In3B2P2Sb3 [R3m, No. 160] by PET-OMAD-S (machine-learned potential) -> volume 23.6 Å³/atom
normal spinel Mg2TiO4 [Fd-3m, No. 227] by SCAN+rVV10 -> volume 10.4 Å³/atom
SrAl2B2O7 [R32, No. 155] by PET-MAD-S 1.6 (machine-learned potential) -> volume 13.9 Å³/atom; vs experimental value: volume = 13.84 Å³/atom (diffraction)
Ta2Sn [P63/mmc, No. 194] by r²SCAN -> volume 18.9 Å³/atom
CsLaTe2 [R3m], -2.4% uniaxial strain along [11-20] by r²SCAN -> volume 43.6 Å³/atom
BaAl2GaSi [I4mm] by PET-MAD-S 1.6 (machine-learned potential) -> volume 21.8 Å³/atom
Ti3WAl4 [C2, No. 5] by MACE-MPA-0 (machine-learned potential) -> volume 15.7 Å³/atom
PbS2 [Pnnm, No. 58] by WC -> volume 27.5 Å³/atom
Sr4Zn [I4/mmm, No. 139] by r²SCAN -> volume 44.7 Å³/atom
CaAgP [P63/mmc, No. 194] by GGA-PBEsol -> volume 20.2 Å³/atom; vs experimental value: CaAgP (P-62m): volume = 19.93 Å³/atom (diffraction)
CsSrCl3 [P4/mbm, No. 127] by GGA-PBEsol -> volume 34.3 Å³/atom
NiWF6 [R-3, No. 148] by HSE -> volume 13.7 Å³/atom